First-principles data

We ran GFN1-xTB (tight binding) on face-centered cubic Ir and found that its atomic volume is 15.3 Å3/atom. Experimentally, it has a volume of 14.15 Å³/atom (diffraction).
When a 2D sheet of WZrTiS₆ is calculated with HSE (remark: doubtful: this k-mesh is coarse for a metal), the electron work function is 5.63 eV.
We ran GGA-PBE on Fe₂Ni (P3̄m1, no. 164) (-2.4% (0001) biaxial strain) and found that its atomic volume is 11.1 Å3/atom.
When SnGeSeTe (Pmn2₁, no. 31) is calculated with GLLB-SC (remark: doubtful), the conduction-band effective mass is 0.24 mₑ.
When InGaN₂ (P4̄m2, no. 115) ((001) in-plane biaxial strain of +1%, no out-of-plane cell relaxation) is calculated with r2SCAN+D4 (remark: without LO-TO splitting), the ω_max(Γ) is 618 1/cm.
When VTiTaC₃ (I4mm, no. 107) (+1.6% (001) biaxial strain) is calculated with GGA-PBEsol, the density of states N(E) averaged over approximately E_F ± 0.2 eV is 0.443 states/eV per atom, the ΔE vs. the undeformed cell is 11.24 meV/atom and the average in-plane normal stress (+ tensile, − compressive) is 10.89 GPa.
We ran GGA-PBE on HfO2 (P42/nmc) (+4.5% shear strain between [100] and [001]) and found that its ΔE vs. the undeformed cell is 0.454 meV/atom and its stress in shear is 0.262 GPa.
When WMoS2Se2 (P-6m2) is calculated with GFN1-xTB (tight binding) (remark: doubtful: it relaxed to a cell whose proportions differ from the given one's by over 8%), the C13 is 11.81 GPa, the C33 is 78.08 GPa and the C44 is 9.33 GPa.
We ran GGA-PBE on a sheet of PtS2 (+1% biaxial strain in its plane) (remark: doubtful) and found that its hole effective mass m_h* harmonically averaged over directions is 0.794 mₑ.
We ran GGA-PBEsol on CoPt (R3̄m, no. 166) (under an applied pressure of 4 GPa) and found that its net magnetic moment μ is 1.07 μB per atom. When CoPt (P4/mmm) at ambient pressure is measured, the net moment is 1.2 μB/atom.
We ran LDA (VWN) on SmRuSi (P4/nmm, no. 129) ((001) in-plane biaxial strain of +2.4%, no out-of-plane cell relaxation) and found that its net magnetic moment μ is 2.01 μB per atom. In experiments on unstrained SmRuSi (P4/nmm), the saturation moment per atom is 0.05 μB (magnetization).
When pyrite-type MgTe₂ (+0.75% (111) biaxial strain) is calculated with PET-OMat-S+D3(BJ) (machine-learned potential), the ΔE vs. the undeformed cell is 0.875 meV/atom and the average in-plane normal stress (+ tensile, − compressive) is 0.644 GPa.
We ran MEAM (force field) on L10 FePd (P4/mmm, no. 123) (under an applied pressure of 1.5 GPa) and found that its ΔH relative to the CsCl structure type is -240.6 meV/atom.
We ran HSE06@PBE on SeO2 (Pmc21) and found that its calculated band gap is 4.96 eV.
We ran PET-OMat-S (machine-learned potential) on VCr₃C₄ (Pmmm, no. 47) and found that its VRH shear modulus G is 182.8 GPa, its Young's modulus (Voigt–Reuss–Hill average) is 448.5 GPa, its Poisson's ratio (Hill) is 0.227, its polycrystalline longitudinal elastic wave velocity v_l is 9.153 km/s, its speed of sound (shear waves, polycrystal) is 5.441 km/s and its Θ_D (elastic) is 876.5 K.
When Bi₂FeAlO₆ (P4/mmm, no. 123) (under an applied pressure of 6 GPa) is calculated with GGA-PBEsol, the net magnetic moment μ is 0.22 μB per atom.
We ran GGA-PBE on NbPtS₄ (P2/m, no. 10) (under an applied pressure of 6 GPa) and found that its calculated band gap is 0.00 eV.
We ran PET-OMat-S (machine-learned potential) on AgCuAu2Sn2 (Cmcm) (+2.4% biaxial strain in the (001) plane) and found that its atomic volume is 20.4 Å3/atom.
We ran SevenNet-l3i5 (machine-learned potential) on SrSbP (P4/nmm, no. 129) and found that its E_f is -0.71 eV/atom.
When Pt2Bi3P (P21) is calculated with GGA-PBEsol, the lattice constant a is 6.487 Å, the length of lattice vector b is 6.466 Å, the lattice parameter c is 6.512 Å, the density ρ is 12.77 g/cc, the average nearest-neighbor distance ⟨d_NN⟩ is 2.571 Å and the interaxial angle β in the conventional cell is 93.86 °.
When RuCoNi₂Si₈ (P4mm, no. 99) is calculated with r²SCAN, the calculated band gap is 0.00 eV.
When Fe₂SeTe (P6̄m2, no. 187) is calculated with MACE-MPA-0 (machine-learned potential), the atomic volume is 17.4 Å3/atom.
We ran LDA on SiS2 (P21/c) (remark: doubtful: it includes the strain energy of another functional's geometry) and found that its relative energy E_rel (reference: Ibam structure) is -14.99 meV/atom.
We ran TPSS on Ti (Fm3̄m, no. 225) and found that its C44 is 63.28 GPa.